orthorhombic GeS (Pnma), (100) surface by r2SCAN+D3 => valence band maximum below the vacuum level 5.1 eV [lab value: GeS (orthorhombic layered, Pnma): ionisation energy = 5.74 eV (XPS)]
(100) tetragonal thulium vanadate surface (I41/amd) by DFT (r2SCAN) (remark: 4f levels left out) => valence band maximum below the vacuum level 7.7 eV
(001) monoclinic cobalt thiocyanate surface (C2/m) by DFT (r2SCAN) => valence band maximum below the vacuum level 5.9 eV
(100) monoclinic NaNiSO4F surface (C2/c) by r2SCAN+U => valence band maximum below the vacuum level 7.5 eV
sulvanite-type Cu3VTe4 (P-43m), (100) surface by r2SCAN+rVV10 => valence band maximum below the vacuum level 4.4 eV
Mg3MnO4 (Cmmm), (021) surface by r2SCAN+U => valence band maximum below the vacuum level 3.8 eV
(001) tetragonal potassium cadmium arsenide KCdAs surface (P4/nmm) by DFT (r2SCAN) => valence band maximum below the vacuum level 1.9 eV
(100) monoclinic barium scandium fluoride BaSc2F8 surface (C2/m) by DFT (r2SCAN) => valence band maximum below the vacuum level 9.1 eV
(100) monoclinic silicon disulfide surface (P21/c) by r2SCAN+rVV10 => valence band maximum below the vacuum level 6.8 eV
(011) orthorhombic yttrium tungsten oxide Y3WO7 surface (C2221) by DFT (r2SCAN) => valence band maximum below the vacuum level 3.1 eV
Ge2SiS6 (Ibam), (011) surface by DFT (r2SCAN) => valence band maximum below the vacuum level 6.6 eV
(102) tetragonal ordered ZnTe0.25Se0.5S0.25 surface (I-42m) by DFT (r2SCAN) => valence band maximum below the vacuum level 5.9 eV
(100) cubic titanium vanadium oxide TiV2O7 surface (Pa-3) by DFT (r2SCAN) => valence band maximum below the vacuum level 8.8 eV
InAlSe2 (I4/mcm), (110) surface by DFT (r2SCAN) => valence band maximum below the vacuum level 5.0 eV
YAsP4 (P21/m), (100) surface by DFT (r2SCAN) => valence band maximum below the vacuum level 4.8 eV
(001) tetragonal In3AgP2Se2 surface (P-4m2) by r2SCAN+rVV10 => valence band maximum below the vacuum level 6.0 eV
(110) orthorhombic calcium gallium oxide Ca5Ga6O14 surface (Cmc21) by DFT (r2SCAN) => valence band maximum below the vacuum level 6.0 eV
Sr3Al3NbSi2O14 (P321), (10-10) surface by DFT (r2SCAN) => valence band maximum below the vacuum level 6.1 eV
Y6IrO12 (R-3), (0001) surface by DFT (r2SCAN) => valence band maximum below the vacuum level 5.8 eV
(101) orthorhombic strontium zinc oxide surface (Pnma) by DFT (r2SCAN) => valence band maximum below the vacuum level 4.3 eV
(100) orthorhombic lead indium sulfide PbIn2S4 surface (Pnma) by r2SCAN+rVV10 => valence band maximum below the vacuum level 6.4 eV
K2SrTa2O7 (I4/mmm), (001) surface by DFT (r2SCAN) => valence band maximum below the vacuum level 4.2 eV
(0001) hexagonal cesium neodymium oxide CsNdO2 surface (P63/mmc) by DFT (r2SCAN) (remark: 4f levels left out) => valence band maximum below the vacuum level 2.2 eV
(100) orthorhombic magnesium cadmium sulfide MgCd2S3 surface (Cmc21) by DFT (r2SCAN) => valence band maximum below the vacuum level 6.6 eV